Computed values

Compound  Symmetry  Case  Theory  Result
Hf2Al4C5  R-3m  pH: 7  a Pourbaix diagram (r2SCAN, with tabulated energies of ions and oxides)  driving force to decompose in water at pH 7 and 1.23 V 6.52 eV per atom; share of its atoms other than O and H that dissolve or leave as gas at pH 7 and 1.23 V 46 %; volume of the solids with oxygen that it turns into at pH 7 and 1.23 V, over its own 2.0
ordered Mg$_{0.5}$Hg$_{0.5}$O  #166  -  r2SCAN+rVV10  formation energy -1.74 eV per atom
BaBi$_{2}$O$_{4}$  #12  -  DD-RSH-CAM with spin-orbit coupling  calculated band gap 4.41 eV
Ba$_{3}$O$_{7}$Sr$_{4}$  #166  neutral oxygen-site vacancy (VO), O-rich  r2SCAN  formation energy 6.69 eV
Ta3Nb13  Amm2  -  r2SCAN  density 10.08 g/cm³; energy above competing phases 0 meV/atom; cohesive energy 6.72 eV/atom; states at Fermi level 1.35 per eV per atom
Ge$_{3}$LiNi$_{5}$  #193  -  r2SCAN  formation energy -0.25 eV per atom
IrYZn$_{2}$  #63  (170)-oriented surface  r2SCAN  work function 3.49 eV
Sb$_{2}$ScZr$_{3}$  #129  -  r2SCAN  mean surface energy of the equilibrium shape 1.16 J/m²; share of the equilibrium shape on its main form of face 43 %; flatness of the equilibrium shape 1.389; elongation of the equilibrium shape 1; sphericity of the equilibrium shape 0.90; formation energy of a 5 nm particle -0.572 eV per atom
MnO$_{4}$Rh$_{2}$  #227  -  HSE06  largest atomic moment 4.07 μB; magnetisation 0.00 T; lead of parallel spins over the best other order -10 meV per magnetic atom
ordered ZnSe$_{0.5}$S$_{0.5}$  #115  (100)-oriented surface  r2SCAN+rVV10  semilocal electron affinity 3.90 eV; semilocal ionisation energy 6.06 eV
Al$_{2}$S$_{2}$Se  #109  gap: HSE06  the Bethe-Salpeter equation (on r2SCAN's bands, from HSE06's gap)  photon energy of the first bright exciton (counted from HSE06's gap) 3.60 eV
Cu$_{2}$O$_{5}$S$_{2}$Sc$_{2}$Sr$_{3}$  #139  -  r2SCAN  electronic permittivity by r2SCAN 5.09